Computed values

La2Sb (lanthanum antimonide) (I4/mmm); r²SCAN+rVV10; bulk modulus: 53 GPa
Mg2CdZn2Se5 (Imm2); MPB, on r²SCAN+rVV10 with the gap of HSE06; least pitch of two waveguides at 633 nm: 768 nm
α-NaAlO2 (R-3m); r2SCAN meta-GGA; volume: 9.4 Å³/atom
SrCaGe (strontium calcium germanide) (Pnma); r2SCAN meta-GGA; volume: 30.5 Å³/atom; vs measured: volume 30.77 Å³/atom (diffraction)